Simulation summary

crystal & symmetry & case & method & remark & result & lab value \\
\hline
hexagonal zirconium ruthenium phosphide & - & - & DFT-PBEsol & - & volume 15 Å³ per atom & - \\
Mg5ZnTe2SSe3 & P1 & - & DFT-r2SCAN & - & electron effective mass m* 0.21 mₑ & - \\
Ba2Lu2O5 & P4/mmm & at 12 GPa & r2SCAN-L & - & volume 16 Å³ per atom & - \\
LaYPt2 & Amm2, orthorhombic & -0.8% biaxial strain in the (001) plane & DFT-HSE06 & - & computed band gap 0.0 eV & - \\
NbAu & Pmma & - & DFT-HSE06 & - & DOS near E_F (about ±0.2 eV) 0.558 states/eV per atom & - \\
SrMgAu2Sn2 & P-3m1, trigonal & on the lattice of SrMgAu2Ga2 & DFT-HSE06 & without LO-TO splitting & highest optical phonon frequency at Γ 227 cm-1 & - \\
VSn & R-3m, rhombohedral & on the lattice of SiSn & DFT-PBEsol & - & magnetic moment 0.6 μB per atom & - \\
Na2SnGeCl6 & R3, rhombohedral & - & DFT-r2SCAN & - & static relative permittivity 5 & - \\
Si5C & Imm2, orthorhombic & - & GFN1-xTB (tight binding) & - & volume 18 Å³ per atom & - \\
1T-vanadium(IV) selenide & - & +1.6% biaxial strain in the (0001) plane & DFT (LDA) & - & minimum optical phonon frequency ω_min at the Γ point (imaginary modes negative) 152.0 cm-1 & - \\
Ba2ZnO3 & Immm, orthorhombic & - & DFT (LDA) & - & formation energy -2.4 eV/atom & - \\
Na3WO3F3 & R3, rhombohedral & - & DFT-HSE06 & - & computed minimum vertical band gap 6.450 eV; shear modulus (VRH average) 25.80 GPa; isotropic Young's modulus in the Voigt–Reuss–Hill (VRH) scheme 65.49 GPa; elastic modulus C11 89.47 GPa; elastic modulus C12 34.93 GPa; elastic modulus C13 27.74 GPa & - \\
Au2InGaO4 & Pmma, orthorhombic & - & DFT-PBEsol & - & shear modulus (VRH average) 44.40 GPa; isotropic Young's modulus in the Voigt–Reuss–Hill (VRH) scheme 121.2 GPa; Poisson's ratio (Voigt–Reuss–Hill average) 0.365; speed of sound (longitudinal, polycrystalline) 4.558 km/s; speed of sound (shear waves, polycrystal) 2.101 km/s; Debye temperature Θ_D from the average sound velocity 297.7 K & - \\
Na4H2O2BrCl & Pm, monoclinic & - & DFT-r2SCAN & - & volume 16 Å³ per atom & - \\
MgBeHg2S4 & I-42m, tetragonal & - & WC & doubtful: it includes the strain energy of another functional's geometry & formation energy -0.7 eV/atom & - \\
ordered Sn1.5Si1.5Pb & P3m1, trigonal & - & r2SCAN+rVV10 & - & volume 30 Å³ per atom & - \\
CuAlGaS3Br & Cm, monoclinic & - & DFT-PBEsol & without LO-TO splitting & highest optical phonon frequency at Γ 449 cm-1 & - \\
AuSn & P2/m, monoclinic & - & PBEsol+D3(BJ) & - & formation energy -0.1 eV/atom & AuSn (Δ, P63/mmc): formation enthalpy -30.45 kJ/mol (273 K) \\
Ga4PSb3 & P3m1 & - & DFT-HSE06 & - & volume 27 Å³ per atom & - \\
ordered Rb0.5Li0.5F & Cmcm, orthorhombic & - & DFT-PBEsol & - & shear modulus (VRH average) 20.63 GPa; isotropic Young's modulus in the Voigt–Reuss–Hill (VRH) scheme 52.47 GPa; Poisson's ratio (Voigt–Reuss–Hill average) 0.272; speed of sound (longitudinal, polycrystalline) 4.285 km/s; speed of sound (shear waves, polycrystal) 2.399 km/s & - \\
Ga4NAs3 & Pmm2, orthorhombic & - & DFT-r2SCAN & - & volume 19 Å³ per atom & - \\
A15 V3Sb & - & - & DFT-PBEsol & - & minimum optical phonon frequency ω_min at the Γ point (imaginary modes negative) 110.7 cm-1 & - \\
CuGaS2 (copper thiogallate) & Cc, monoclinic & - & PET-OMAD-S (machine-learned potential) & without LO-TO splitting & highest optical phonon frequency at Γ 351 cm-1 & CuGaS2 (chalcopyrite, I-42d): highest zone-centre phonon 372 cm⁻¹ (Raman spectroscopy) \\
TaW3Mo4 & Pmmm, orthorhombic & - & rev-vdW-DF2 & - & DOS near E_F (about ±0.2 eV) 0.534 states/eV per atom & - \\
Na2GeN2 & I4/mmm, tetragonal & - & AFQMC & - & cohesive energy per atom 3.125 eV/atom & - \\
Ba2Y2Ag2SeS5 & Cm, monoclinic & on the lattice of Ba2La2Ag2SeS5 & DFT-r2SCAN & - & orientationally averaged electronic relative permittivity ε_r,∞ 5.864; long-wavelength refractive index n_∞ averaged over polarisation directions 2.422 & - \\
wurtzite AlN & P63mc & -1% uniaxial strain along [0001] & DFT-PBEsol & - & volume 10 Å³ per atom & unstrained AlN (P63mc): volume 10.43 Å³/atom (diffraction) \\
Sb2InGaS6 & R3, rhombohedral & - & DFT-HSE06 & - & computed band gap 1.5 eV & - \\
PtSi & Pm-3m & - & rev-vdW-DF2 & without LO-TO splitting & highest optical phonon frequency at Γ 92 cm-1 & - \\
V5S4 & I4/m & - & DFT-HSE06 & - & computed band gap 0.0 eV & - \\
Sb2AlAs3 & P-3m1, trigonal & - & DFT-r2SCAN & - & crystallographic density D_x 6.118 g/cm³; mean distance to the closest neighbouring atom 2.777 Å; unit-cell parameter a 3.993 Å; c-axis length 9.735 Å; mean bond length between the Sb site and its 6 nearest neighbours 2.890 Å & - \\
Sc2Sn & I4/mmm, tetragonal & - & DFT-PBEsol & - & minimum optical phonon frequency ω_min at the Γ point (imaginary modes negative) 145.5 cm-1 & - \\